DFT results

WMoBi4O12 in Cm | HSE06 | computed band gap: 2.7 eV [lab value: WMoBi4O12 (alloy, Pca21): band gap = 2.59 eV (diffuse reflectance)]
PdCa4N2 in Cmcm | r2SCAN | lattice constant a: 3.682 Å | lattice constant b: 12.07 Å | lattice constant c: 12.29 Å
MoWTeS2Se, freestanding sheet | PBEsol | energy of mixing from WMoS3Se and WMoTe3Se as such sheets: 26.45 meV/atom
ordered FeS0.5Se0.5 in P4mm | HSE06+D3(BJ) | computed band gap: 0.0 eV
NiLa2Sb in Pnma, (010) face, thickness t = 6.7 Å | r2SCAN | surface energy: 1.1 J/m2
In2Pd4ZrHf in P-6m2, (11-20) face, thickness t = 8.9 Å | HSE06 | density of states within about 0.2 eV of the Fermi level: 0.534 states/eV per atom
nickel phosphorus triselenide in C2/m, freestanding sheet, 2 layers thick | HSE06 (remark: not the ground state) | electron affinity: 4.1 eV
Al2GaAsSb2 in Cm | PBEsol | lowest optical phonon at the zone centre (negative if imaginary): 58.52 cm⁻¹
AgTeO3 in P21/m, Cd substituting for Ag (6-fold site), 1 in 8 | r2SCAN+SOC (remark: doubtful: it includes the strain energy of another functional's geometry) | substitution energy: -0.8 eV
Sc5Y3S8 in R-3m | r2SCAN | density of states within about 0.4 eV of the Fermi level: 0.507 states/eV per atom
Y3PdZn3Si2 in P31m | LDA | density of states within about 0.4 eV of the Fermi level: 0.438 states/eV per atom
diindium tritelluride in R-3c, (10-11) face, thickness t = 9.2 Å | HSE03 (remark: doubtful: this k-mesh is coarse for a metal) | ionization potential: 5.7 eV
rock-salt SnTe in Fm-3m, Ta substituting for Sn, 1 in 16 | r2SCAN+rVV10 | substitution energy: 2.2 eV
ordered In0.5Ga0.5Sb in C222, Sn_In center (site 2 of 2), substitution level 1/9 | r2SCAN | lattice constant a: 3.171 Å | lattice constant b: 24.09 Å | lattice constant c: 8.057 Å | mean distance from the doped site to its 6 nearest neighbours: 3.082 Å | change in volume per atom: 0.200 %
FeLaF6 in Fm-3m | PBEsol+U+SOC | magnetic moment: 0.6 μB/atom
Ni4Y2GeAs3 in P-4m2 | MS-PBEl | density of states within about 0.4 eV of the Fermi level: 0.461 states/eV per atom
CrTl2F6 in P-3m1, (11-20) face, thickness t = 8.7 Å | PBEsol | magnetic moment: 0.2 μB/atom
Co4Sb4TeS3 in P1 | HSE06 (remark: doubtful: it includes the strain energy of another functional's geometry) | formation energy: -0.3 eV/atom
fluorite neptunium(IV) oxide, La_Np center, substitution level 1/8 | r2SCAN | net spin moment of the cell: 20 μB | largest spin moment on one atom: 2.596 μB
Hf4SnGe in P4/mcc | SevenNet-0 (machine-learned potential) | volume: 21 Å³/atom
AuSr4N2I in R-3m, neutral Au_I center, 32-site supercell | r2SCAN | mean outward shift of the defect site's first shell of neighbours: -0.044 Å | largest shift of a host atom: 0.045 Å
InZn23Ru4 in Cmmm | optB88-vdW | density of states within about 0.4 eV of the Fermi level: 0.370 states/eV per atom
NiNbGe2 in P4/nmm, neutral Nb interstitial, 32-atom cell | r2SCAN | density of states within about 0.4 eV of the Fermi level: 0.490 states/eV per atom | spin polarisation near the Fermi level: -14.31 % | largest spin moment on one atom: 0.229 μB
HgZnS2 in Pna21, (010) surface, 4.0 Å film | r2SCAN | ionization potential: 6.2 eV